NaAgAl (Cmcm); PBEsol; ρel-ph (T = 300 K, lowest-resistivity direction): 6.83 μΩ-cm; resistivity anisotropy ρ_max/ρ_min: 5.64; electron-phonon resistivity at 77 K in the Ziman approximation: 1.78 μΩ-cm; phonon-limited temperature coefficient of resistivity α (300 K): 0.36 % per K; τ_Drude(300 K): 14.8 fs; PBEsol plasma energy: 5.79 eV
Zr3N (P6322); PBEsol; ρel-ph (T = 300 K, lowest-resistivity direction): 43.72 μΩ-cm; resistivity anisotropy ρ_max/ρ_min: 1.33; electron-phonon resistivity at 77 K in the Ziman approximation: 7.77 μΩ-cm; phonon-limited temperature coefficient of resistivity α (300 K): 0.37 % per K; τ_Drude(300 K): 16.2 fs; PBEsol plasma energy: 2.40 eV
YCuSi (P6_3/mmc); PBEsol; ρel-ph (T = 300 K, lowest-resistivity direction): 30.51 μΩ-cm; resistivity anisotropy ρ_max/ρ_min: 2.56; electron-phonon resistivity at 77 K in the Ziman approximation: 5.45 μΩ-cm; phonon-limited temperature coefficient of resistivity α (300 K): 0.37 % per K; τ_Drude(300 K): 12.7 fs; PBEsol plasma energy: 3.17 eV
anti-rutile Ti2N; PBEsol; ρel-ph (T = 300 K, lowest-resistivity direction): 11.96 μΩ-cm; resistivity anisotropy ρ_max/ρ_min: 2.63; electrical resistivity of a square nanowire 8 nm wide at 300 K: 18.0 μΩ-cm
Heusler LiAg2In; PBEsol; ρel-ph (T = 300 K, lowest-resistivity direction): 7.11 μΩ-cm; resistivity anisotropy ρ_max/ρ_min: 1.00; electron-phonon resistivity at 77 K in the Ziman approximation: 1.51 μΩ-cm; phonon-limited temperature coefficient of resistivity α (300 K): 0.35 % per K; τ_Drude(300 K): 10.1 fs; PBEsol plasma energy: 8.26 eV
NaSnTa2S4 (P3m1); PBEsol; ρel-ph (T = 300 K, lowest-resistivity direction): 28.61 μΩ-cm; resistivity anisotropy ρ_max/ρ_min: 12.01
CuS (Amm2); PBEsol; ρel-ph (T = 300 K, lowest-resistivity direction): 20.14 μΩ-cm; resistivity anisotropy ρ_max/ρ_min: 10.21; electron-phonon resistivity at 77 K in the Ziman approximation: 6.21 μΩ-cm; phonon-limited temperature coefficient of resistivity α (300 K): 0.36 % per K; τ_Drude(300 K): 13.2 fs; PBEsol plasma energy: 3.43 eV [experimental value: CuS (P63/mmc): plasma energy 4.02 eV (nanostructure, Drude fit)]
YIr2Si2 (I4/mmm); PBEsol; ρel-ph (T = 300 K, lowest-resistivity direction): 11.03 μΩ-cm; resistivity anisotropy ρ_max/ρ_min: 2.25; electron-phonon resistivity at 77 K in the Ziman approximation: 2.52 μΩ-cm; phonon-limited temperature coefficient of resistivity α (300 K): 0.38 % per K; τ_Drude(300 K): 14.1 fs; PBEsol plasma energy: 4.45 eV
Mg2Pt (I4/mcm); PBEsol; ρel-ph (T = 300 K, lowest-resistivity direction): 7.06 μΩ-cm; resistivity anisotropy ρ_max/ρ_min: 1.74; electron-phonon resistivity at 77 K in the Ziman approximation: 1.26 μΩ-cm; phonon-limited temperature coefficient of resistivity α (300 K): 0.37 % per K; τ_Drude(300 K): 24.8 fs; PBEsol plasma energy: 4.90 eV
CaPdBi (F-43m); PBEsol; ρel-ph (T = 300 K, lowest-resistivity direction): 28.55 μΩ-cm; resistivity anisotropy ρ_max/ρ_min: 1.00; electron-phonon resistivity at 77 K in the Ziman approximation: 5.91 μΩ-cm; phonon-limited temperature coefficient of resistivity α (300 K): 0.34 % per K; τ_Drude(300 K): 8.6 fs; PBEsol plasma energy: 4.46 eV
RbZr3C2O2 (R-3m); r2SCAN; ρel-ph (T = 300 K, lowest-resistivity direction): 14.63 μΩ-cm
K5H2 (R-3m); r2SCAN; ρel-ph (T = 300 K, lowest-resistivity direction): 5.39 μΩ-cm; resistivity anisotropy ρ_max/ρ_min: 781.45; ρph(77 K) from Ziman's formula with r2SCAN: 1.28 μΩ-cm; phonon-limited (1/ρ)(dρ/dT) at T = 300 K from r2SCAN: 0.41 % per K; Drude mean free time of electrons at 300 K from the r2SCAN functional: 74.1 fs; plasma energy ħω_p (r2SCAN): 2.86 eV
LiPtH2 (R-3m); PBEsol; ρel-ph (T = 300 K, lowest-resistivity direction): 3.04 μΩ-cm; resistivity anisotropy ρ_max/ρ_min: 136.03; electron-phonon resistivity at 77 K in the Ziman approximation: 0.78 μΩ-cm; phonon-limited temperature coefficient of resistivity α (300 K): 0.364 % per K; τ_Drude(300 K): 34.8 fs; PBEsol plasma energy: 5.56 eV
LiLaPbSi (Cmcm); PBEsol; ρel-ph (T = 300 K, lowest-resistivity direction): 15.84 μΩ-cm; resistivity anisotropy ρ_max/ρ_min: 7.38; electron-phonon resistivity at 77 K in the Ziman approximation: 4.47 μΩ-cm; phonon-limited temperature coefficient of resistivity α (300 K): 0.36 % per K; τ_Drude(300 K): 19.1 fs; PBEsol plasma energy: 3.20 eV
full-Heusler Ni2TiIn; PBEsol; ρel-ph (T = 300 K, lowest-resistivity direction): 62.59 μΩ-cm; resistivity anisotropy ρ_max/ρ_min: 1.00; electron-phonon resistivity at 77 K in the Ziman approximation: 12.83 μΩ-cm; phonon-limited temperature coefficient of resistivity α (300 K): 0.35 % per K; τ_Drude(300 K): 5.5 fs; PBEsol plasma energy: 3.78 eV
Zr2GaN (P6_3/mmc); r2SCAN; ρel-ph (T = 300 K, lowest-resistivity direction): 27.52 μΩ-cm
LiMg2Pt2 (Immm); PBEsol; ρel-ph (T = 300 K, lowest-resistivity direction): 5.36 μΩ-cm; resistivity anisotropy ρ_max/ρ_min: 1.20; electron-phonon resistivity at 77 K in the Ziman approximation: 1.05 μΩ-cm; phonon-limited temperature coefficient of resistivity α (300 K): 0.364 % per K; τ_Drude(300 K): 24.7 fs; PBEsol plasma energy: 5.76 eV
Zr2CSe MAX phase (P6_3/mmc); PBEsol; ρel-ph (T = 300 K, lowest-resistivity direction): 12.15 μΩ-cm; resistivity anisotropy ρ_max/ρ_min: 1.64; electron-phonon resistivity at 77 K in the Ziman approximation: 1.24 μΩ-cm; phonon-limited temperature coefficient of resistivity α (300 K): 0.43 % per K; τ_Drude(300 K): 38.5 fs; PBEsol plasma energy: 3.02 eV
D019 Fe3Sn; PBEsol; ρel-ph (T = 300 K, lowest-resistivity direction): 13.21 μΩ-cm; mean spin polarisation of the phonon-limited current: 55 %; magnitude of the mean phonon-limited current spin polarization: 55 %; maximum current spin polarization in any direction (electron–phonon scattering only): 56 %
NaGa2Al2 (I4/mmm); PBEsol; ρel-ph (T = 300 K, lowest-resistivity direction): 7.44 μΩ-cm; resistivity anisotropy ρ_max/ρ_min: 3.85; electron-phonon resistivity at 77 K in the Ziman approximation: 1.42 μΩ-cm; phonon-limited temperature coefficient of resistivity α (300 K): 0.37 % per K; τ_Drude(300 K): 17.8 fs; PBEsol plasma energy: 5.27 eV
ThPo (Pm-3m); PBEsol; ρel-ph (T = 300 K, lowest-resistivity direction): 8.74 μΩ-cm; resistivity anisotropy ρ_max/ρ_min: 1.00; electron-phonon resistivity at 77 K in the Ziman approximation: 1.79 μΩ-cm; phonon-limited temperature coefficient of resistivity α (300 K): 0.34 % per K; τ_Drude(300 K): 34.6 fs; PBEsol plasma energy: 4.02 eV
LaRuN2 (P4/mmm); PBEsol; ρel-ph (T = 300 K, lowest-resistivity direction): 12.96 μΩ-cm; resistivity anisotropy ρ_max/ρ_min: 14.85; electron-phonon resistivity at 77 K in the Ziman approximation: 2.75 μΩ-cm; phonon-limited temperature coefficient of resistivity α (300 K): 0.395 % per K; τ_Drude(300 K): 7.7 fs; PBEsol plasma energy: 5.82 eV
Li2PdGe2 (I4_1/amd); PBEsol; ρel-ph (T = 300 K, lowest-resistivity direction): 14.09 μΩ-cm; resistivity anisotropy ρ_max/ρ_min: 1.50; electron-phonon resistivity at 77 K in the Ziman approximation: 2.65 μΩ-cm; phonon-limited temperature coefficient of resistivity α (300 K): 0.36 % per K; τ_Drude(300 K): 9.6 fs; PBEsol plasma energy: 5.67 eV
Y2PI2 (P-3m1); r2SCAN; ρel-ph (T = 300 K, lowest-resistivity direction): 24.77 μΩ-cm; resistivity anisotropy ρ_max/ρ_min: 52.89; ρph(77 K) from Ziman's formula with r2SCAN: 5.80 μΩ-cm; phonon-limited (1/ρ)(dρ/dT) at T = 300 K from r2SCAN: 0.37 % per K; Drude mean free time of electrons at 300 K from the r2SCAN functional: 14.5 fs; plasma energy ħω_p (r2SCAN): 3.03 eV
HfH (P4_2/mmc); r2SCAN; ρel-ph (T = 300 K, lowest-resistivity direction): 12.80 μΩ-cm
Li2ZnGa (F-43m); PBEsol; ρel-ph (T = 300 K, lowest-resistivity direction): 6.74 μΩ-cm; resistivity anisotropy ρ_max/ρ_min: 1.00; electron-phonon resistivity at 77 K in the Ziman approximation: 0.92 μΩ-cm; phonon-limited temperature coefficient of resistivity α (300 K): 0.38 % per K; τ_Drude(300 K): 13.6 fs; PBEsol plasma energy: 7.32 eV
ScTa2C3 (P-3m1); PBEsol; ρel-ph (T = 300 K, lowest-resistivity direction): 17.06 μΩ-cm; resistivity anisotropy ρ_max/ρ_min: 1.32; electron-phonon resistivity at 77 K in the Ziman approximation: 2.25 μΩ-cm; phonon-limited temperature coefficient of resistivity α (300 K): 0.46 % per K; τ_Drude(300 K): 8.9 fs; PBEsol plasma energy: 5.19 eV
Pd5Tl3Se2 (I4/mmm); r2SCAN; ρel-ph (T = 300 K, lowest-resistivity direction): 37.53 μΩ-cm; resistivity anisotropy ρ_max/ρ_min: 19.44; ρph(77 K) from Ziman's formula with r2SCAN: 11.11 μΩ-cm; phonon-limited (1/ρ)(dρ/dT) at T = 300 K from r2SCAN: 0.346 % per K; Drude mean free time of electrons at 300 K from the r2SCAN functional: 11.9 fs; plasma energy ħω_p (r2SCAN): 2.74 eV
Li2Pt (P-3m1); r2SCAN; ρel-ph (T = 300 K, lowest-resistivity direction): 2.77 μΩ-cm; resistivity anisotropy ρ_max/ρ_min: 5.50; ρph(77 K) from Ziman's formula with r2SCAN: 1.07 μΩ-cm; phonon-limited (1/ρ)(dρ/dT) at T = 300 K from r2SCAN: 0.371 % per K; Drude mean free time of electrons at 300 K from the r2SCAN functional: 23.0 fs; plasma energy ħω_p (r2SCAN): 5.90 eV
LaAu2Al2 (P4/nmm); PBEsol; ρel-ph (T = 300 K, lowest-resistivity direction): 24.61 μΩ-cm; resistivity anisotropy ρ_max/ρ_min: 1.85; electron-phonon resistivity at 77 K in the Ziman approximation: 5.63 μΩ-cm; phonon-limited temperature coefficient of resistivity α (300 K): 0.35 % per K; τ_Drude(300 K): 7.3 fs; PBEsol plasma energy: 4.81 eV
Mg2Pd (I4/mmm); r2SCAN; ρel-ph (T = 300 K, lowest-resistivity direction): 4.87 μΩ-cm; resistivity anisotropy ρ_max/ρ_min: 1.15; ρph(77 K) from Ziman's formula with r2SCAN: 0.91 μΩ-cm; phonon-limited (1/ρ)(dρ/dT) at T = 300 K from r2SCAN: 0.359 % per K; Drude mean free time of electrons at 300 K from the r2SCAN functional: 18.4 fs; plasma energy ħω_p (r2SCAN): 7.23 eV
MgPd2Be (P4/mmm); PBEsol; ρel-ph (T = 300 K, lowest-resistivity direction): 3.83 μΩ-cm; resistivity anisotropy ρ_max/ρ_min: 1.46; electron-phonon resistivity at 77 K in the Ziman approximation: 0.68 μΩ-cm; phonon-limited temperature coefficient of resistivity α (300 K): 0.39 % per K; τ_Drude(300 K): 20.9 fs; PBEsol plasma energy: 6.95 eV